With r²SCAN+D3(BJ), we obtain for the (110) surface of Ag7Al3 in Pmm2 (4.7 Å film) (remark: doubtful: it includes the strain energy of another functional's geometry) an E_surf of 1.09 J m⁻².
With hybrid DFT (HSE06), we obtain for a (101̄0)-oriented IrCo₂NiGa₄ surface in R3̄m, No. 166 (3.6 Å thin film) a net magnetic moment μ of 0.48 Bohr magnetons per atom.
Calculations on Ag₅In₂Sn₂ in P1̄, No. 2 with SevenNet-l3i5 (machine-learned potential) (remark: doubtful: it relaxed to a cell whose proportions differ from the given one's by over 8%; without LO-TO splitting) yield a top zone-centre optical mode of 132 1/cm.
With DFT (LDA), we obtain for a (0 1 0)-oriented Co₂Ge₃ surface in C2/c, No. 15 (9.9 Å thin film) a calculated electronic band gap of 0.00 eV.
Calculations on a (1 0 0)-oriented Ag₂SnS₂Se surface in Cmc2₁, No. 36 (12.2 Å thin film) with r²SCAN+D3(BJ) yield a calculated electronic band gap of 1.21 eV.
Calculations on a neutral oxygen monovacancy (V_O) (next to 1 Hf and 1 Mo) in Ba₃Hf₂MoO₉ in P3̄m1, No. 164 (30-atom supercell, referenced to the pure elements) with DFT (r2SCAN) (remark: doubtful) yield an E_f of 5.75 eV.
With hybrid DFT (HSE06), we obtain for a substitutional yttrium impurity at the indium site (Y_In) in wolframite-type indium vanadate (site fraction 1/4) a calculated width of the largest electronic gap close to EF of 3.255 eV and a calculated occupied-unoccupied gap of 3.255 eV.
Calculations on ordered Fe₂Se₀.₅S₂.₅ in C2, No. 5 with DFT-PBEsol yield a density of 5.674 g/cm3, an average nearest-neighbour interatomic distance of 2.212 Å, an a of 9.789 Å, a b-axis length of 5.806 Å, a unit-cell edge length c of 5.752 Å and a conventional unit cell angle β of 124.1 °.
With optB86b-vdW, we obtain for PbCd₃SeS₃ in Cm, No. 8 (remark: doubtful: it includes the strain energy of another functional's geometry) an E_form of -0.58 eV atom⁻¹.
With DFT (r2SCAN), we obtain for a substitutional aluminum impurity at the iron site (Al_Fe) (12-fold site) in Fe₂Ge in P6̄2m, No. 189 (site fraction 1/18) (remark: doubtful: the cells may differ in a second way, such as a distortion that only some of them made, so their differences needn't come from the stated change) an energy of substitution of 0.77 eV.
With rev-vdW-DF2, we obtain for ordered Al₁.₅In₀.₅Se₅ in P1, No. 1 a directionally averaged hole effective mass (harmonic mean) of 1.479 m₀ and an energy relative to the composition-weighted average of In₂Se₅ and Al₂Se₅ in their Cc forms of 7.348 meV per atom.
Calculations on Ba₂ScTaO₆ in Amm2, No. 38 with HSE12s yield a calculated width of the largest electronic gap close to EF of 3.148 eV and a calculated occupied-unoccupied gap of 3.148 eV. In experiments on Ba2ScTaO6 (Fm-3m), the band gap is 4.66 eV (powder, diffuse reflectance).
Calculations on TaPd₂ in Fmmm, No. 69 with hybrid DFT (HSE06) yield an average DOS within approximately ±0.4 eV of the Fermi level of 0.334 states/eV per atom.
Calculations on a neutral zinc monovacancy (V_Zn) (4-fold site) in RbZn₄P₃ in R3̄m, No. 166 (32-atom supercell, referenced to the pure elements) with GAM (remark: doubtful: it includes the strain energy of another functional's geometry) yield an E_f of 0.87 eV.
With DFT (r2SCAN), we obtain for a (0 1 0)-oriented KAuSe surface in Cmcm, No. 63 (8.1 Å thin film) an E_surf of 0.23 J m⁻².
With PBEsol+D3(BJ), we obtain for a 2D slab of arsenic triselenide in P3̄m1, No. 164 (2 monolayers) a calculated electronic band gap of 0.55 eV. When bulk As2Se3 (amorphous) is measured, the optical gap is 1.8 eV (bulk glass).